First-principles data

Task: estimate the MS-PBEl result for the CuPS(010) surface [Pnma] (8.8 Å thick film).
Answer: density of states within about 0.2 eV of the Fermi level 0.360 states/eV per atom

Task: estimate the DFT (PBEsol) result for the Sc2MnFeCGe2(010) surface [Cm] (9.2 Å thick film).
Answer: magnetic moment 0.26 μB per atom

Q: What does HISS give for Ba2RuAlO6 [R-3m] (remark: not the ground state)?
A: The computed widest gap near the Fermi level is 2.978 eV, the computed gap between filled and empty levels is 2.978 eV and the largest spin moment on one atom is 1.873 μB.

Q: What does SG4 give for ordered Hf0.2Zr0.8C [I4/mmm]?
A: The density of states within about 0.2 eV of the Fermi level is 0.143 states/eV per atom.

Task: estimate the DFT (PBEsol) result for Hf2Ta2C3 [C2/m].
Answer: density of states within about 0.2 eV of the Fermi level 0.283 states/eV per atom, shear modulus (Hill average) 155.0 GPa, Young's modulus (Hill average) 380.8 GPa, Poisson's ratio (Hill average) 0.228, longitudinal speed of sound in a polycrystal 5.662 km/s and transverse speed of sound in a polycrystal 3.360 km/s

Task: estimate the DFT (PBEsol) result for Hf4MoPd3 [P4/mmm].
Answer: bulk modulus 165 GPa

Q: What does HSE06 hybrid DFT give for the point defect Ge_Sn in PtAu2Sn3 [R-3c] (1 in every 12 substituted)?
A: The substitution energy is 0.57 eV.

Q: What does HISS give for Sc4GaGeC2 [P-6m2]?
A: The computed band gap is 0.00 eV.

Task: estimate the SevenNet-0 (machine-learned potential) result for Ba3LaRuZnO8 [Amm2].
Answer: highest zone-centre vibration of the computed cell 646.1 cm⁻¹

Q: What does r2SCAN meta-GGA give for the point defect Va_Zn[0] (site 1 of 2) in ordered Mg0.5Zn0.5O [P-421m] (32-atom cell, μ_i = μ_i(pure element)) (remark: doubtful)?
A: The formation energy is 6.20 eV.

Q: What does r2SCAN meta-GGA give for the ordered Zr0.8Ti0.2N(110) surface [I4/m] (20.1 Å thick film)?
A: The density of states within about 0.2 eV of the Fermi level is 0.413 states/eV per atom.

As measured, LaSi (Pnma) has a volume of 25.16 Å³/atom (diffraction).
Q: What does rMS-RPBEl give for LaSi [Cmcm]?
A: The volume is 25.6 Å³ per atom.

Q: What does r2SCAN meta-GGA give for the point defect Nb_V in UV2O6 [P-31m] (x_Nb = 25%)?
A: The net spin moment of the cell is 8 μB and the largest spin moment on one atom is 1.431 μB.

Task: estimate the HSE06 hybrid DFT result for the Ni5GeAs2(001) surface [Immm] (5.6 Å thick film).
Answer: computed band gap 0.00 eV

Q: What does r2SCAN meta-GGA give for Mn2VB4 [P1]?
A: The formation energy is -0.55 eV per atom.

Experiment gives undoped Zn2SiO4 (willemite, R-3) a band gap of 5.4 eV.
Q: What does HSE06 hybrid DFT give for the point defect Pt_Si in Zn2SiO4 phase II (1 in every 4 substituted)?
A: The computed widest gap near the Fermi level is 2.294 eV, the computed gap between filled and empty levels is 2.294 eV, the net spin moment of the cell is 2 μB and the largest spin moment on one atom is 0.974 μB.

As measured, GaTe0.5Se0.5 (alloy, monoclinic, C2/m) has a band gap of 1.8 eV (nanostructure, photoluminescence).
Q: What does r2SCAN+rVV10 give for a nanosheet of ordered GaTe0.5Se0.5 [C2/m] (2-layer slab)?
A: The computed smallest direct gap is 1.500 eV.

Task: estimate the r2SCAN meta-GGA result for the LaSc2NO2(11-20) surface [P-3m1] (9.7 Å thick film).
Answer: work function 2.52 eV

Task: estimate the HISS result for the point defect Ni_Fe in Hf4FePt [P4/mcc] (1 in every 4 substituted).
Answer: density of states within about 0.4 eV of the Fermi level 0.704 states/eV per atom

Task: estimate the mTASK result for the Mg3Zn3S5Se(010) surface [Cm] (11.8 Å thick film).
Answer: electron affinity 1.58 eV

Q: What does DFT (PBEsol) give for the point defect Cl_S (next to 3 Cr and 1 Mg) in Mg2InCr3S8 [R-3m] (1 in every 16 substituted) (remark: not the ground state)?
A: The substitution energy is 0.20 eV.

Q: What does r2SCAN meta-GGA give for the point defect Co_Fe in Zr3Fe [P4/mmm] (1 in every 8 substituted)?
A: The density of states within about 0.4 eV of the Fermi level is 1.084 states/eV per atom, the spin polarisation near the Fermi level is -12.43 %, the net spin moment of the cell is 8.27 μB and the largest spin moment on one atom is 1.732 μB.

Q: What does r2SCAN-L give for the point defect Bi_Ta in anti-CdI2-type Ta2C (1 in every 18 substituted)?
A: The density of states within about 0.4 eV of the Fermi level is 0.299 states/eV per atom.

Task: estimate the DFT (PBEsol) result for the CaH2F4(010) surface [Fddd] (7.5 Å thick film).
Answer: surface energy 0.40 J/m²